Computed values

1. ε1-copper germanide [Pmmn], (001) face: r²SCAN surface energy σ 1.04 J/m2
2. NiPt2 [Pnma]: r²SCAN mean atomic volume 14.0 Å^3/atom
3. BaSn3S4 [Pm]: HSE06 calculated smallest direct gap 1.27 eV
4. Ta4Nb4Ru [I4/mmm]: PBEsol+DMFT at 600 K with a fixed double counting, paramagnetic E_g (DMFT, paramagnetic) 0.0 eV, mass renormalisation factor within DMFT 1.06, electronic specific heat coefficient γ per formula unit from dynamical mean-field theory 23.3 mJ/(mol K²), DMFT instantaneous local magnetic moment 1.721 Bohr magnetons, DMFT persistent local moment 0.11 Bohr magnetons
5. copper(II) arsenate [P-1]: r2SCAN+U calculated bandgap energy 2.18 eV
6. NaCaP [P-62m], (10-10) face: r²SCAN surface energy σ 0.79 J/m2
7. c-sodium tetraselenophosphate: r2SCAN+rVV10 formation energy per atom -0.90 eV/atom
8. Fe2Pt3 [Fdd2]: r²SCAN largest atomic magnetic moment 3.36 Bohr magnetons, saturation magnetization 1.24 T, magnitude of the spin polarisation P at the Fermi energy 51 %, energy of the lowest non-ferromagnetic order relative to the ferromagnetic state 47 meV per magnetic atom
9. Pb3CdSe4 [Pm-3m]: r2SCAN+rVV10 mean atomic volume 27.4 Å^3/atom
10. MnCo5Ga2 [I4/mmm]: PBEsol+DMFT at 600 K with a fixed double counting relative DMFT spectral weight of the magnetic ions at the poorer gap edge (taken as 0 for no gap or a gap set by a wide band) 0.00 %
11. AcIr [Cmcm]: PBEsol+DMFT at 600 K with a fixed double counting, paramagnetic E_g (DMFT, paramagnetic) 0.0 eV, mass renormalisation factor within DMFT 1.07, electronic specific heat coefficient γ per formula unit from dynamical mean-field theory 1.4 mJ/(mol K²), DMFT instantaneous local magnetic moment 1.258 Bohr magnetons, DMFT persistent local moment 0.04 Bohr magnetons
12. ordered CdGeAs0.5P1.5 [C2]: r²SCAN magnetization M 0.00 μ_B/atom
13. Ca3Mg2Ni13 [R-3m]: r²SCAN formation energy per atom -0.11 eV/atom
14. V4SiSe4S4 [F-43m]: r²SCAN crystal density 4.39 g/cm^3, energy relative to competing phases 25 meV per atom, E_coh per atom 4.48 eV/atom
15. ZrGe3 [Cmcm]: r²SCAN magnetization M 0.00 μ_B/atom
16. Sc2NF [R-3m]: r²SCAN mean atomic volume 12.3 Å^3/atom
17. ordered Hf0.25Ti0.75O2 [P2/c], (011) face: r2SCAN+U surface energy σ 1.08 J/m2
18. TbRh2Ge2 [I4/mmm]: r²SCAN mean atomic volume 17.4 Å^3/atom; vs expt.: volume = 17.43 Å³/atom (diffraction)
19. GdThBi2 [R-3m]: r²SCAN largest atomic magnetic moment 7.11 Bohr magnetons, saturation magnetization 0.00 T, magnitude of the spin polarisation P at the Fermi energy 0.00 %, energy of the lowest non-ferromagnetic order relative to the ferromagnetic state -5 meV per magnetic atom
20. Ta4MoFe [P4/mmm], (111) surface: r²SCAN surface energy σ 2.96 J/m2
21. MnPtAl [P63/mmc], (10-13) surface: r²SCAN surface energy σ 1.55 J/m2
22. calcite-type magnesium carbonate: r²SCAN formation energy per atom -2.21 eV/atom; vs expt.: formation enthalpy = -1095.8 kJ/mol (magnesite, 298.15 K)
23. Li3AgSe2 [Ibam]: AFQMC on the volume (with the RPA's size correction) B_0 (AFQMC) 34.6 GPa, AFQMC equilibrium volume 19.54 Å^3/atom, AFQMC volume correction -1.1 %
24. ThNi5P2 [Immm], (101) surface, no spin: PBEsol vacuum work function 4.69 eV